DFT results

crystal  space group  system  method  remark  result  observed
Sr3Cr2O8  R-3m, #166  -  DFT-PBEsol  doubtful: the average over energy may be far from the value at the Fermi level itself, and can even change the other way  DOS within ~0.4 eV of EF 0.382 states/eV per atom  -
Ba2GeO4  I4/mmm, #139  -  BEEF-vdW  -  optical transition energy (median) 8.105 eV  -
monoclinic double perovskite Sr2CrSbO6  C2/m, #12  all spins aligned parallel  DFT (LDA)  -  largest atomic spin magnetic moment 2.614 μ_B  Sr2CrSbO6 (P-1): ordered moment = 2.368 μB (for Cr, 2 K, neutron powder diffraction)
Cr2MoCo5  Cmmm, #65  -  DFT (r2SCAN)  -  lattice constant a 7.079 Å; unit cell dimension b 7.143 Å; c 3.471 Å; mass per unit volume 9.358 g cm⁻³; ⟨dNN⟩ 2.424 Å  -
NbPtCu4  F-43m, #216  -  DFT (r2SCAN)  -  lattice constant a 6.759 Å; mass per unit volume 11.66 g cm⁻³; ⟨dNN⟩ 2.525 Å; shortest bond length from Pt to its first coordination sphere 2.802 Å; longest Pt–neighbour distance in the first coordination sphere 2.927 Å  -
MnAl  P4/mmm, #123  -1.5% axial strain in the [001] direction  PBEsol+SOC  -  net spin moment 1.1 Bohr magnetons per atom  -
Ta3Rh5  Cmmm  -  DFT (r2SCAN)  -  DOS within ~0.2 eV of EF 0.716 states/eV per atom  -
Pd4Cu3Ge  I4/mmm, #139  -  DFT (r2SCAN)  -  cell volume per atom 14 Å³ per atom  -
Sr3Pd3Ga2Sn  Ima2  -  SevenNet-l3i5 (machine-learned potential)  -  heat of formation -0.7 eV per atom  -
Co5PtAl6  Cmmm, #65  -  LAK  -  net spin moment 0.2 Bohr magnetons per atom  -
FeCoNi2B4  Pm, #6  +1.5% axial strain in the [100] direction  DFT (LDA)  -  DOS within ~0.2 eV of EF 0.449 states/eV per atom  -
Ca4Ir2Co2AlGa  C2  -  DFT-PBEsol  -  net spin moment 0.2 Bohr magnetons per atom  -
Mg6TiS8  Fm-3m  -  DFT-PBEsol  -  electron effective mass m* 1.10 m_0  -
RbCaSbBr6  P312, #149  -  DFT (r2SCAN)  -  second-order elastic constant C33 9.70 GPa; second-order elastic constant C44 5.81 GPa; Poisson's ratio (Voigt–Reuss–Hill average) 0.328; polycrystalline longitudinal sound velocity 2.279 km/s; transverse sound velocity vt of the polycrystalline aggregate 1.154 km/s; θD from the mean sound velocity 113.2 K  -
Hg2MgSTe2  I-4m2  -  PET-MAD-S 1.6 (machine-learned potential)  -  second-order elastic constant C44 11.20 GPa; Poisson's ratio (Voigt–Reuss–Hill average) 0.391; polycrystalline longitudinal sound velocity 2.946 km/s; transverse sound velocity vt of the polycrystalline aggregate 1.246 km/s; θD from the mean sound velocity 132.7 K  -
IrCo4  C2/m, #12  -0.8% axial strain in the [100] direction  DFT-PBEsol  -  lattice constant a 8.254 Å; unit cell dimension b 2.554 Å; c 6.117 Å; mass per unit volume 12.77 g cm⁻³; ⟨dNN⟩ 2.438 Å; shortest bond length from Co to its first coordination sphere 2.420 Å  -
TiAl2  I41/amd  -  TASK  -  calculated band-gap energy 0.0 eV  -
MgPd2Ag  Fm-3m, #225  -  rSCAN  -  DOS within ~0.2 eV of EF 0.192 states/eV per atom; mean magnitude of the group velocity on the Fermi surface 9.953 10⁵ m/s  -
Mg2CdZnS4  P3m1, #156  biaxially strained by -1.2% in the (0001) plane  hybrid DFT (HSE06)  -  strain component in the direction normal to (0001) 0.931 %  -
In2ZnSiO4  C2/m, #12  -  DFT-PBEsol  -  power reflection coefficient at 589 nm 39.03 %; optical constant n at 589 nm 2.939; imaginary part of the refractive index at 589 nm 1.941; optical constant n at 193 nm 1.578; imaginary part of the refractive index at 193 nm 1.014  -
YPt2Zn3  P6/mmm, #191  -  DFT (r2SCAN)  -  cell volume per atom 17 Å³ per atom  -
Rh5CoAl6  Cmmm, #65  -  SevenNet-l3i5 (machine-learned potential)  without LO-TO splitting  ω_max(Γ) 392 cm⁻¹  -
D022 TiAl3  -  -  DFT-PBEsol  -  θD from the mean sound velocity 679.2 K  Debye temperature = 681 K (single crystal, 295 K, from elastic constants, ultrasonic velocities)
Mn2Pd3Ag4Au2  C2/m  spins ferromagnetic  r²SCAN+rVV10  -  net spin moment 0.8 Bohr magnetons per atom  -